First-principles data

1. (11-20)-oriented InAlAsSb surface (R3m, No. 160), film thickness 4.4 Å: PBE IP 5.16 eV
2. MnP2GeSe6, Se_{P}^{0} defect in a sheet, calculated in a cell of 30 atoms: HSE06 (remark: doubtful) IP 5.70 eV
3. Ga3TeSe2, two-dimensional structure: LDA IP 5.67 eV
4. rhombohedral MoS2, two-dimensional structure, 3 layers thick: PBE+D3(BJ) (remark: doubtful) IP 5.16 eV; vs measured: MoS2 (2H monolayer, P63/mmc): ionisation energy 6.02 eV (monolayer, UPS)
5. In4Te2SeS (Cm), sheet, 1 layer: LDA (remark: doubtful) IP 5.26 eV
6. sinoite (Si2N2O), (010) surface, film thickness 11.0 Å: PW91 IP 6.60 eV
7. thortveitite-type Mg2As2O7 (C2/m), (110) surface, 5.2 Å film: PBE IP 7.64 eV
8. (100)-oriented ordered Hf0.5Zr0.5O2 surface (Cmmm, No. 65), film thickness 6.8 Å: PBEsol IP 7.40 eV
9. (110)-oriented rock-salt SrSe surface (Fm-3m, No. 225), film thickness 15.4 Å: LDA IP 4.32 eV
10. (11-20)-oriented Al2CO surface (P-6m2, No. 187), film thickness 8.6 Å: HSEsol IP 5.76 eV
11. (010)-oriented InGaAlP3 surface (Cm, No. 8), film thickness 3.9 Å: LDA IP 5.89 eV
12. (110)-oriented SiO2 surface (I-4, No. 82), film thickness 18.8 Å: PBE IP 8.12 eV; vs measured: SiO2 (amorphous): ionisation energy 9.4 eV